Calculated properties

| formula | symmetry | theory | volume [Å³/atom] | measured |
|---|---|---|---|---|
| Na4Li2GeSbS2 | P1 | vdW-DF3-opt2 | 23.1 | - |
| LiCd | P-6m2 | r²SCAN | 19.3 | - |
| CuZn$_2$Te$_2$I | P3m1 | r²SCAN | 28.3 | - |
| NdTiTaO$_6$ | Pna2$_1$ | r2SCANh | 12.2 | - |
| HfTi2O6 | P21/c | HSE06 | 11.4 | - |
| RaNiO$_3$ | R-3m | r²SCAN | 13.4 | - |
| PdSbAs | P2$_1$3 | r2SCAN+rVV10 | 20.4 | - |
| MgPbCs2Te4 | I-42m | r2SCAN+rVV10 | 39.1 | - |
| YZr2Ni3InBi2 | Imm2 | r2SCAN+rVV10 | 20.3 | - |
| rock-salt ZrN | Fm-3m | PBEsol | 11.8 | volume 11.99 Å³/atom (diffraction) |
| Pt$_2$VO$_6$ | C2/m | r2SCAN+U | 11.0 | - |
| Ag5CdSi | P4/mmm | r²SCAN | 18.1 | - |
| La5Bi3Al8O24 | R3 | r²SCAN | 10.9 | - |
| BiAsO4 | P21/m | r2SCAN+rVV10 | 14.4 | BiAsO4 (P21/c): volume 13.35 Å³/atom (diffraction) |
| beta-InSe | - | r2SCAN+rVV10 | 29.6 | - |
| CaCuTeF | P4/nmm | r²SCAN | 18.8 | - |
| W$_2$MoB$_6$ | Cmcm | r²SCAN | 9.5 | - |
| Y$_2$NF$_2$ | P-3m1 | r2SCAN+D4 | 13.9 | - |
| AlS | P2/m | r²SCAN | 23.7 | - |
| Ti$_3$Ru$_2$OsP$_3$ | Pnma | r2SCAN+rVV10 | 13.7 | - |
| Cu3PSe3S | Cm | HSE06 | 20.0 | - |
| ScGa2RhO6 | P-1 | r²SCAN | 11.4 | - |
| Na$_3$P | Fm-3m | r2SCANh | 20.6 | Na3P (P63/mmc): volume 23.32 Å³/atom (165 K, diffraction) |
| BSO$_4$F | P3 | r²SCAN | 12.8 | - |